* CaV2O4 in Fd-3m: SevenNet-0 (machine-learned potential) average volume per atom 12.6 Å³/atom [experiment: CaV2O4 (Pnma): volume 10.54 Å³/atom (diffraction)]